DFT results

Within r2SCAN+U+rVV10 shifted to the HSE06 gap, TlBaFe2Br8 (No. 1) is found to have a long-wavelength refractive index of 1.94, an electronic dielectric constant of 3.75, a 589 nm refractive index of 2.11, a birefringence in the long-wavelength limit of 0.065, a birefringence at 589 nm of 0.173 and a direct optical absorption onset E_onset at 1 μm⁻¹ of 1.60 eV. C28H40N2 (No. 2) was studied in r2SCAN+rVV10 shifted to the HSE06 gap, where its long-wavelength refractive index equals 1.69, its electronic dielectric constant equals 2.85, its 589 nm refractive index equals 1.72, its birefringence in the long-wavelength limit equals 0.216, its birefringence at 589 nm equals 0.247 and its reciprocal dispersive power equals 27. Within r2SCAN+U shifted to the HSE06 gap, Sr3YCoO6 (No. 167) is found to have a long-wavelength refractive index of 1.98, an electronic dielectric constant of 3.92, a 589 nm refractive index of 2.03, a birefringence in the long-wavelength limit of 0.086, a birefringence at 589 nm of 0.096 and a reciprocal dispersive power of 29. RaSrF4 (No. 141) was studied in r2SCAN shifted to the HSE06 gap + spin-orbit coupling, where its long-wavelength refractive index equals 1.50, its electronic dielectric constant equals 2.25, its 589 nm refractive index equals 1.51, its birefringence in the long-wavelength limit equals 0.000, its birefringence at 589 nm equals 0.000 and its reciprocal dispersive power equals 94. Cs2PbCoBr6 (C2/m) was studied in r2SCAN+U+rVV10 shifted to the HSE06 gap, where its long-wavelength refractive index equals 1.90, its electronic dielectric constant equals 3.62, its 589 nm refractive index equals 1.96, its birefringence in the long-wavelength limit equals 0.069, its birefringence at 589 nm equals 0.077 and its reciprocal dispersive power equals 23. CsCuCl3 (C2/m) was studied in r2SCAN+rVV10 shifted to the HSE06 gap, where its long-wavelength refractive index equals 1.82, its electronic dielectric constant equals 3.32, its 589 nm refractive index equals 1.90, its birefringence in the long-wavelength limit equals 0.110, its birefringence at 589 nm equals 0.151 and its direct optical absorption onset E_onset at 1 μm⁻¹ equals 2.56 eV. Experimentally, CsCuCl3 (P6122) has a refractive index of 1.75 (powder, at 589 nm, in the basal plane, grain immersion). Within r2SCAN+rVV10 shifted to the HSE06 gap, LiPaCl5 (No. 15) is found to have a long-wavelength refractive index of 1.67, an electronic dielectric constant of 2.78, a 589 nm refractive index of 1.69, a birefringence in the long-wavelength limit of 0.035, a birefringence at 589 nm of 0.038 and a reciprocal dispersive power of 43. Within r2SCAN+rVV10 shifted to the HSE06 gap, NaTlCaCl4 (No. 74) is found to have a long-wavelength refractive index of 1.75, an electronic dielectric constant of 3.05, a 589 nm refractive index of 1.78, a birefringence in the long-wavelength limit of 0.017, a birefringence at 589 nm of 0.020 and a reciprocal dispersive power of 30. NaBiSe2 (R-3m) was studied in r2SCAN shifted to the HSE06 gap + spin-orbit coupling, where its long-wavelength refractive index equals 3.38, its electronic dielectric constant equals 11.4, its 589 nm refractive index equals 3.94, its birefringence in the long-wavelength limit equals 0.369, its birefringence at 589 nm equals 0.495 and its direct optical absorption onset E_onset at 1 μm⁻¹ equals 1.29 eV. Within r2SCAN shifted to the HSE06 gap, LiBrF4 (No. 15) is found to have a long-wavelength refractive index of 1.66, an electronic dielectric constant of 2.75, a 589 nm refractive index of 1.69, a birefringence in the long-wavelength limit of 0.233, a birefringence at 589 nm of 0.250 and a reciprocal dispersive power of 33. Within r2SCAN shifted to the HSE06 gap, Rb2SnF8 (No. 12) is found to have a long-wavelength refractive index of 1.40, an electronic dielectric constant of 1.95, a 589 nm refractive index of 1.40, a birefringence in the long-wavelength limit of 0.091, a birefringence at 589 nm of 0.099 and a reciprocal dispersive power of 76. osmium oxypentafluoride (No. 33) was studied in r2SCAN+rVV10 shifted to the HSE06 gap, where its long-wavelength refractive index equals 1.89, its electronic dielectric constant equals 3.58, its 589 nm refractive index equals 1.96, its birefringence in the long-wavelength limit equals 0.092, its birefringence at 589 nm equals 0.096 and its reciprocal dispersive power equals 14. Within r2SCAN+U shifted to the HSE06 gap, K2CoF5 (No. 47) is found to have a long-wavelength refractive index of 1.45, an electronic dielectric constant of 2.11, a 589 nm refractive index of 1.47, a birefringence in the long-wavelength limit of 0.029, a birefringence at 589 nm of 0.033 and a reciprocal dispersive power of 35. Rb3Ca2F7 (No. 139) was studied in r2SCAN shifted to the HSE06 gap, where its long-wavelength refractive index equals 1.43, its electronic dielectric constant equals 2.04, its 589 nm refractive index equals 1.43, its birefringence in the long-wavelength limit equals 0.002, its birefringence at 589 nm equals 0.002 and its reciprocal dispersive power equals 99. ZrSnSe2S2 (No. 31) was studied in r2SCAN+rVV10 shifted to the HSE06 gap, where its long-wavelength refractive index equals 3.04, its electronic dielectric constant equals 9.24, its 589 nm refractive index equals 3.46, its birefringence in the long-wavelength limit equals 0.364, its birefringence at 589 nm equals 0.795 and its direct optical absorption onset E_onset at 1 μm⁻¹ equals 1.42 eV. Ag3NbF8 (C222) was studied in r2SCAN+rVV10 shifted to the HSE06 gap, where its long-wavelength refractive index equals 1.59, its electronic dielectric constant equals 2.54, its 589 nm refractive index equals 1.63, its birefringence in the long-wavelength limit equals 0.074, its birefringence at 589 nm equals 0.103 and its reciprocal dispersive power equals 18. Within r2SCAN+rVV10 shifted to the HSE06 gap, YBr3 (R-3) is found to have a long-wavelength refractive index of 1.86, an electronic dielectric constant of 3.47, a 589 nm refractive index of 1.91, a birefringence in the long-wavelength limit of 0.026, a birefringence at 589 nm of 0.029 and a reciprocal dispersive power of 27. CaGeTe2 (No. 123) was studied in r2SCAN+rVV10 shifted to the HSE06 gap, where its long-wavelength refractive index equals 4.60, its electronic dielectric constant equals 21.2, its 589 nm refractive index equals 3.39, its birefringence in the long-wavelength limit equals 0.364, its birefringence at 589 nm equals 0.450 and its direct optical absorption onset E_onset at 1 μm⁻¹ equals 1.08 eV. Within r2SCAN shifted to the HSE06 gap, Mg2GaVO6 (R3) is found to have a long-wavelength refractive index of 2.15, an electronic dielectric constant of 4.62, a 589 nm refractive index of 2.25, a birefringence in the long-wavelength limit of 0.122, a birefringence at 589 nm of 0.143 and a reciprocal dispersive power of 16. Within r2SCAN shifted to the HSE06 gap, TlTiSbO6 (No. 149) is found to have a long-wavelength refractive index of 2.21, an electronic dielectric constant of 4.90, a 589 nm refractive index of 2.31, a birefringence in the long-wavelength limit of 0.084, a birefringence at 589 nm of 0.081 and a reciprocal dispersive power of 17. Cs3NaAg2Bi2 (No. 6) was studied in r2SCAN shifted to the HSE06 gap + spin-orbit coupling, where its long-wavelength refractive index equals 2.95, its electronic dielectric constant equals 8.73, its 589 nm refractive index equals 3.56, its birefringence in the long-wavelength limit equals 0.466, its birefringence at 589 nm equals 0.974 and its direct optical absorption onset E_onset at 1 μm⁻¹ equals 1.22 eV. Within r2SCAN+rVV10 shifted to the HSE06 gap, C16H12Cl2O2S (No. 2) is found to have a long-wavelength refractive index of 1.90, an electronic dielectric constant of 3.61, a 589 nm refractive index of 2.00, a birefringence in the long-wavelength limit of 0.584, a birefringence at 589 nm of 0.748 and a reciprocal dispersive power of 10. Within r2SCAN shifted to the HSE06 gap, AgPO4 (No. 15) is found to have a long-wavelength refractive index of 2.22, an electronic dielectric constant of 4.92, a 589 nm refractive index of 2.52, a birefringence in the long-wavelength limit of 0.353, a birefringence at 589 nm of 0.405 and a direct optical absorption onset E_onset at 1 μm⁻¹ of 2.49 eV. Np2O5Cl4 (P-1) was studied in r2SCAN+rVV10 shifted to the HSE06 gap, where its long-wavelength refractive index equals 2.13, its electronic dielectric constant equals 4.55, its 589 nm refractive index equals 2.48, its birefringence in the long-wavelength limit equals 0.303, its birefringence at 589 nm equals 0.788 and its direct optical absorption onset E_onset at 1 μm⁻¹ equals 2.28 eV.